- rhombohedral calcium manganese oxide Ca4MnO5 (R-3m, no. 166): HSE06 hybrid DFT computed E_gap 4.26 eV
- orthorhombic rubidium copper tantalum sulfide RbCu2TaS4 (Ama2, no. 40): HSE06 hybrid DFT computed E_gap 3.17 eV
- trigonal nickel hydride Ni6H (P-3m1, no. 164): r2SCAN meta-GGA computed E_gap 0.00 eV
- zabuyelite (lithium carbonate) (C2/c, no. 15): HSE06 hybrid DFT computed E_gap 7.28 eV [observed: optical gap 7.5 eV (roughly, between 7.1 and 7.6 eV by the onset's assumed shape, at 295 K, by reflection electron energy loss spectroscopy)]
- cubic cadmium scandium sulfide CdSc2S4 (Fd-3m, no. 227): HSE06 hybrid DFT computed E_gap 1.97 eV [observed: band gap 2.3 eV (spinel)]
- cuprite cuprous oxide: HSE06 hybrid DFT computed E_gap 1.96 eV [observed: band gap 2.1 eV (cuprite)]
- BeGeAsP (Cc): HSE06 hybrid DFT computed E_gap 1.37 eV
- orthorhombic Ag2PbTeSe2 (Cmc2_1, no. 36): HSE06+D3 (remark: without spin-orbit coupling) computed E_gap 0.07 eV
- tetragonal Ti-Cu-Al compound TiCuAl2 (P4/mmm, no. 123): r2SCAN meta-GGA computed E_gap 0.00 eV
- tetragonal Nb-In compound NbIn (P4/mmm, no. 123): r2SCAN meta-GGA computed E_gap 0.00 eV
- La2MgGeO6 (R-3): DD-r2SCANH with spin-orbit coupling computed E_gap 6.93 eV
- monoclinic rubidium iron oxide Rb4Fe2O5 (C2/c, no. 15): r2SCAN+U computed E_gap 2.90 eV